Task: estimate the DFT (r2SCAN) result for Mn4Co8Ga3Ge in R-3m, rhombohedral.
Answer: formation enthalpy -0.24 eV/atom

Q: What does r²SCAN+rVV10 give for Ca2Ni3O8 in C2/m, monoclinic?
A: The formation enthalpy is -1.75 eV/atom.

Q: What does DFT (r2SCAN) give for eta-W3Mn3C?
A: The formation enthalpy is 0.01 eV/atom.

Q: What does r²SCAN+rVV10 give for HfRhCu2 in I4/mmm, tetragonal?
A: The formation enthalpy is -0.48 eV/atom.

Q: What does DFT (r2SCAN) give for HfMnSi2 in P1 (no spin)?
A: The formation enthalpy is -0.51 eV/atom.

Task: estimate the DFT (PBEsol) result for NaMg32Pt16Sn15 in Fmm2, orthorhombic.
Answer: formation enthalpy -0.55 eV/atom

Q: What does DFT (r2SCAN) give for Sm4PdO7 in P-1, triclinic?
A: The formation enthalpy is -3.22 eV/atom.

Task: estimate the DFT (r2SCAN) result for La36CrMo5O72 in P-1, triclinic.
Answer: formation enthalpy -3.40 eV/atom

Task: estimate the r²SCAN+rVV10 result for TbVO3 in Pnma, orthorhombic.
Answer: formation enthalpy -3.39 eV/atom

Q: What does DFT (r2SCAN) give for Fe3GaSi2 in P212121, orthorhombic?
A: The formation enthalpy is -0.16 eV/atom.

Q: What does DFT (r2SCAN) give for Y16InRu15O48 in P-1, triclinic?
A: The formation enthalpy is -2.46 eV/atom.

Q: What does DFT (r2SCAN) give for L12 zirconium trialuminide in Pm-3m, cubic?
A: The formation enthalpy is -0.50 eV/atom.
In experiments on ZrAl3 (I4/mmm), the formation enthalpy is -196 kJ/mol (Knudsen effusion).

Q: What does PBE0 give for Mg3Al4Mo(HPO4)4(PO4)4·8H2O in P1?
A: The formation enthalpy is -2.00 eV/atom.

Q: What does DFT (r2SCAN) give for Ce2Cu2As3O in P4/nmm, tetragonal?
A: The formation enthalpy is -1.47 eV/atom.

Task: estimate the r²SCAN+rVV10 result for Na2Th3Te6 in C2/m, monoclinic.
Answer: formation enthalpy -1.31 eV/atom

Q: What does r²SCAN+rVV10 give for Li2BaBi2 in P4/nmm, tetragonal?
A: The formation enthalpy is -0.83 eV/atom.

Task: estimate the hybrid DFT (HSE06) result for trirutile magnesium bismuthate.
Answer: formation enthalpy -1.19 eV/atom

Q: What does r²SCAN+rVV10 give for HgPt2S3 in R-3m, rhombohedral?
A: The formation enthalpy is -0.38 eV/atom.

Q: What does DFT (r2SCAN) give for zinc silicate phase II?
A: The formation enthalpy is -2.24 eV/atom.
Experiment gives Zn2SiO4 (trigonal, R-3) a formation enthalpy of -1642 kJ/mol.

Task: estimate the r²SCANh result for Li16Tl15Zn16MnS32 in P1, triclinic.
Answer: formation enthalpy -0.95 eV/atom

Q: What does DFT (r2SCAN) give for Pd5Zn2P in Pbam, orthorhombic?
A: The formation enthalpy is -0.53 eV/atom.

Task: estimate the r²SCAN+rVV10 result for La2Mg7 in P-3m1.
Answer: formation enthalpy -0.10 eV/atom

Task: estimate the DFT (r2SCAN) result for Zr3ZnS in Cmcm, orthorhombic.
Answer: formation enthalpy -0.88 eV/atom

Task: estimate the DFT (r2SCAN) result for TiCu3 in Pmmn, orthorhombic.
Answer: formation enthalpy -0.10 eV/atom